Simulation summary

- Ba2Zn2AsSbF2 (space group P4mm): r2SCAN meta-GGA a 4.336 Å, unit-cell parameter c 9.710 Å, theoretical density 5.824 g/cc, average nearest-neighbor distance 2.642 Å, minimum first-shell distance around F 2.635 Å, longest F bond length in the first coordination shell 2.654 Å
- ordered Cs0.4Li0.6I (space group C2/m, No. 12), under 6 GPa: DFT (PBEsol) a 15.53 Å, b lattice parameter 4.226 Å, unit-cell parameter c 9.697 Å, theoretical density 5.282 g/cc, average nearest-neighbor distance 2.770 Å, minimum first-shell distance around Li 2.554 Å; vs lab value: Cs0.4Li0.6I (C2/m): a = 16.668, b = 4.721, c = 10.987 Å (on the paper's own axes)
- Mg3GeSe4 (space group I-42m): r2SCAN meta-GGA a 6.046 Å, unit-cell parameter c 12.08 Å, theoretical density 3.471 g/cc, average nearest-neighbor distance 2.596 Å
- TaPt5 (space group C2/m), +1.5% biaxial strain in the (001) plane: r2SCAN meta-GGA a 9.123 Å, b lattice parameter 3.956 Å, unit-cell parameter c 5.565 Å, theoretical density 20.36 g/cc, average nearest-neighbor distance 2.745 Å, minimum first-shell distance around Pt 2.727 Å
- Cs4Zn2SnSi (space group Amm2): HSE06 hybrid DFT a 6.876 Å, b lattice parameter 11.91 Å, unit-cell parameter c 8.195 Å, theoretical density 4.005 g/cc, average nearest-neighbor distance 3.145 Å
- Zr2TaNbGe2 (space group Immm), -1.5% biaxial strain in the (001) plane: r2SCAN meta-GGA a 3.785 Å, b lattice parameter 3.837 Å, unit-cell parameter c 15.05 Å, theoretical density 9.142 g/cc, average nearest-neighbor distance 2.746 Å, minimum first-shell distance around Nb 2.695 Å
- Cs2MoO2S2 (space group C2/c): HSE06 hybrid DFT a 12.34 Å, b lattice parameter 7.718 Å, unit-cell parameter c 10.71 Å, theoretical density 3.559 g/cc, average nearest-neighbor distance 2.269 Å, lattice angle β of the conventional cell 123.1 degrees
- Ca3SiO (space group Imma, No. 74), -2% biaxial strain parallel to (001): HSE06 hybrid DFT a 6.512 Å, b lattice parameter 9.212 Å, unit-cell parameter c 6.735 Å, theoretical density 2.701 g/cc, average nearest-neighbor distance 2.482 Å, minimum first-shell distance around Ca 2.319 Å; vs lab value: Ca3SiO (Imma): a = 6.67, b = 9.43, c = 6.67 Å (powder X-ray diffraction, on the paper's own axes)
- krypton (Kr) (space group P63/mmc, No. 194), under 3 GPa: HSE06+D3 a 3.689 Å, unit-cell parameter c 6.024 Å, theoretical density 3.920 g/cc, average nearest-neighbor distance 3.689 Å, average of the 12 shortest interatomic distances from the Kr site 3.689 Å; vs lab value: Kr (solid, Fm-3m) at ambient pressure: density = 2.801 g/cm³ (115.76 K, solid at melting point)
- HfSeH2 (space group R3m, No. 160), -0.75% biaxial strain parallel to (0001): HSE06 hybrid DFT a 3.447 Å, unit-cell parameter c 13.73 Å, theoretical density 9.153 g/cc, average nearest-neighbor distance 2.158 Å, minimum first-shell distance around Se 2.562 Å, longest Se bond length in the first coordination shell 3.183 Å
- ordered CuGaS0.5Te1.5 (space group C2, No. 5), -1% biaxial strain parallel to (001): HSE06 hybrid DFT a 12.82 Å, b lattice parameter 5.851 Å, unit-cell parameter c 5.922 Å, theoretical density 5.669 g/cc, average nearest-neighbor distance 2.423 Å, minimum first-shell distance around Ga 2.337 Å
- ZrPd2Si2 (space group I4/mmm): DFT (PBEsol) a 3.906 Å, unit-cell parameter c 10.20 Å, theoretical density 7.691 g/cc, average nearest-neighbor distance 2.470 Å
- BiAl2AsTe4 (space group P2/m, No. 10): r2SCAN meta-GGA a 7.225 Å, b lattice parameter 4.173 Å, unit-cell parameter c 7.758 Å, theoretical density 6.443 g/cc, average nearest-neighbor distance 2.898 Å, lattice angle β of the conventional cell 110.8 degrees
- ordered Ge0.5Sn0.5S0.75Se0.25 (space group R3m, No. 160): DFT (PBEsol) a 3.935 Å, unit-cell parameter c 39.53 Å, theoretical density 5.241 g/cc, average nearest-neighbor distance 2.704 Å, minimum first-shell distance around Sn 2.750 Å, longest Sn bond length in the first coordination shell 3.064 Å
- ordered Sn0.25Si0.75 (space group P-3m1, No. 164), uniaxial strain ε = +4.5% along [0001]: r2SCAN meta-GGA a 4.001 Å, unit-cell parameter c 13.98 Å, theoretical density 3.478 g/cc, average nearest-neighbor distance 2.458 Å, minimum first-shell distance around Si 2.422 Å, longest Si bond length in the first coordination shell 2.703 Å
- orthorhombic tungsten diphosphide: r2SCAN meta-GGA a 3.183 Å, b lattice parameter 11.17 Å, unit-cell parameter c 4.991 Å, theoretical density 9.201 g/cc, average nearest-neighbor distance 2.267 Å, minimum first-shell distance around W 2.485 Å; vs lab value: a = 3.165, c = 4.973 Å (beta, orthorhombic, Cmc21 setting, on the paper's own axes), density = 9.17 g/cm³ (MoP2 type)
- copper aluminum oxide (CuAlO2) (space group Pna21, No. 33): HSE06 hybrid DFT a 5.295 Å, b lattice parameter 6.444 Å, unit-cell parameter c 5.210 Å, theoretical density 4.578 g/cc, average nearest-neighbor distance 1.835 Å; vs lab value: CuAlO2 (delafossite, R-3m): density = 5.06 g/cm³
- Al2Ag2Mg (space group C2/m, No. 12), +2.4% biaxial strain parallel to (001): r2SCAN meta-GGA a 13.58 Å, b lattice parameter 4.561 Å, unit-cell parameter c 2.991 Å, theoretical density 5.513 g/cc, average nearest-neighbor distance 2.749 Å, minimum first-shell distance around Ag 2.699 Å
- Tl2PdF6 (space group Fm-3m, No. 225): r2SCAN meta-GGA a 8.546 Å, theoretical density 6.697 g/cc, average nearest-neighbor distance 2.165 Å, minimum first-shell distance around F 1.919 Å, longest F bond length in the first coordination shell 1.919 Å
- Sn5Ge4Si3 (space group P3m1, No. 156): r2SCAN meta-GGA a 4.212 Å, unit-cell parameter c 21.04 Å, theoretical density 4.975 g/cc, average nearest-neighbor distance 2.561 Å
- NiBa3O4 (space group R-3c, No. 167), uniaxial strain ε = -1.2% along [11-20]: r2SCAN meta-GGA a 7.828 Å, unit-cell parameter c 16.74 Å, theoretical density 6.045 g/cc, average nearest-neighbor distance 2.259 Å, minimum first-shell distance around Ni 1.810 Å, longest Ni bond length in the first coordination shell 1.816 Å
- BaPdSi2Ge (space group Fmm2): DFT (PBEsol) a 6.245 Å, b lattice parameter 6.254 Å, unit-cell parameter c 10.22 Å, theoretical density 6.199 g/cc, average nearest-neighbor distance 2.652 Å, Si–neighbour distance averaged over the 4 closest atoms 2.538 Å
- Pt2PdTe3Se3 (space group R3, No. 146): r²SCAN+rVV10 a 6.765 Å, unit-cell parameter c 15.25 Å, theoretical density 9.199 g/cc, average nearest-neighbor distance 2.604 Å
- Al3PAs2 (space group I-4m2, No. 119), -2% biaxial strain parallel to (001): r2SCAN meta-GGA a 3.887 Å, unit-cell parameter c 17.12 Å, theoretical density 3.360 g/cc, average nearest-neighbor distance 2.402 Å, minimum first-shell distance around As 2.430 Å, longest As bond length in the first coordination shell 2.430 Å